When CsI (Pm-3m) is measured, the electron affinity is 0.1 eV. Calculations on cesium iodide (110) (Fm-3m) (film 5.4 angstroms in thickness) with HSE06@PBE yield an electron affinity of 1.35 eV.
With PET-OMAD-S+D3(BJ) (machine-learned potential), we obtain for MgCd<sub>2</sub>ZnS<sub>4</sub> (010) (Cm) (film 6.0 angstroms in thickness) a surface energy of 0.69 J/m².
Measurements on NiMnSb (F-43m) find an ordered moment of 3.79 μB (for Mn, at 15 K, by polarised neutron scattering). Calculations on half-Heusler NiMnSb with DFT (PBEsol) yield a density of states within about 0.4 eV of the Fermi level of 0.294 states/eV per atom, a spin polarisation near the Fermi level of 64.50 % and a largest spin moment on one atom of 3.614 μB.
As measured, SnSb2Te4 (R-3m) has a = 4.296, c = 41.542 Å (powder X-ray diffraction at room temperature) and a density of 6.493 g/cm³ (trigonal, calculated from lattice parameters). Calculations on SnSb<sub>2</sub>Te<sub>4</sub> (R-3m) with rev-vdW-DF2 yield a lattice constant a of 4.372 Å, a lattice constant c of 41.34 Å, a density of 6.352 g/cm³, a mean distance to the nearest neighbour of 3.086 Å and a mean spacing of the layers of 13.78 Å.
With DFT (PBEsol), we obtain for P replacing O (next to 2 Al and 1 Sc) in GaScAl<sub>2</sub>O<sub>6</sub> (Imm2) (sublattice concentration 1/24) a net spin moment of the cell of 1.001 μB and a largest spin moment on one atom of 0.267 μB.
Calculations on Y replacing La in LaIn<sub>3</sub> (Pm-3m) (sublattice concentration 1/8) with DFT (PBE) yield a substitution energy of 0.29 eV.
Calculations on HfNi<sub>4</sub>As<sub>2</sub> (001) (P4<sub>2</sub>/mnm) (film 7.5 angstroms in thickness) with DFT (PBE) yield a mean distance to the nearest neighbour of 2.393 Å, a distance between the film's outermost nuclei of 6.077 Å and a shortest distance between two atoms of 2.315 Å.
With PBE0@PBE, we obtain for the (010) surface of InAlPAs (Pm) (14.3 Å film) a calculated smallest direct gap of 2.607 eV.
With DFT (PBEsol), we obtain for VS (Pnma) a density of states within about 0.2 eV of the Fermi level of 0.895 states/eV per atom.
With DFT (PBE), we obtain for In<sub>2</sub>GaAlSb<sub>4</sub> (11-20) (R3m) (film 4.6 angstroms in thickness) a surface energy of 0.32 J/m².
With DFT (r2SCAN), we obtain for L12 MnPt<sub>3</sub> (111) (film 20.1 angstroms in thickness) (remark: doubtful: it includes the strain energy of another functional's geometry) a surface energy of 1.79 J/m².
Calculations on γ-copper(I) chloride (110) (film 9.6 angstroms in thickness) with DFT (PBE) (remark: doubtful: the cells may differ in a second way, such as a distortion that only some of them made, so their differences needn't come from the stated change) yield a mean distance to the nearest neighbour of 2.283 Å, a distance between the film's outermost nuclei of 8.082 Å and a shortest distance between two atoms of 2.244 Å.
Calculations on a neutral Ti self-interstitial in ZrTiBr<sub>3</sub>Cl<sub>3</sub> (P31m) (calculated in a cell of 24 atoms) with PBE+D3(BJ) yield a largest shift of a host atom of 0.244 Å.
With DFT (PBEsol), we obtain for PtAs (P6<sub>3</sub>/mmc) a lattice constant a of 3.876 Å, a lattice constant c of 5.405 Å, a density of 12.75 g/cm³, a mean distance to the nearest neighbour of 2.614 Å and a shortest distance between two atoms of 2.614 Å.
Calculations on SiGeO<sub>4</sub> (010) (Cmmm) (film 12.4 angstroms in thickness) with HSE06@PBE yield a calculated band gap of 3.89 eV.
With PET-OMat-S (machine-learned potential), we obtain for IrCoNiCu (Pmm2) a lowest optical phonon at the zone centre (negative if imaginary) of 117.2 cm⁻¹.
With DFT (LDA), we obtain for As replacing C (next to 1 Si and 3 Ti) in TiSiC<sub>2</sub> (P3m1) (-1.5% biaxial strain in the (0001) plane (indexed on the ordered cell), 1 in 16) (remark: doubtful: it includes the strain energy of another functional's geometry) a substitution energy of 1.91 eV.
Calculations on Cl substituting for Se (next to 3 Mo) in NbMoS2Se2 (P3m1) (1 in 8) with PBE+D3(BJ) yield a substitution energy of 0.28 eV.
Calculations on Mo<sub>3</sub>Ru (Fm-3m) with RPBE (remark: doubtful: the cell and its end members may not have kept one structure) yield an energy of mixing from Mo and Ru in the Im-3m structure of 16.13 meV/atom.
Calculations on F replacing O in hafnium oxide (P4<sub>2</sub>/nmc) (12.5% F-doped, under -3% (001) epitaxial strain) with DFT (PBE) (remark: doubtful) yield a lattice constant c of 5.250 Å and a change in volume per atom of -1.724 %.
With DFT (PBE), we obtain for zeta-Nb<sub>4</sub>C<sub>3</sub> (11-20) (film 7.8 angstroms in thickness) a work function of 3.63 eV.
Calculations on CoNiGe<sub>2</sub> (010) (Pmc2<sub>1</sub>) (film 17.9 angstroms in thickness) with DFT (LDA) yield a density of states within about 0.2 eV of the Fermi level of 0.402 states/eV per atom.
Calculations on the (100) surface of Co2NiSi6 (Immm) (3.8 Å film) with DFT (PBEsol) yield a surface energy of 1.80 J/m².
Calculations on InCu<sub>3</sub>O<sub>2</sub> (0001) (R-3m) (film 9.7 angstroms in thickness) with DFT (PBEsol) yield a density of states within about 0.2 eV of the Fermi level of 0.061 states/eV per atom.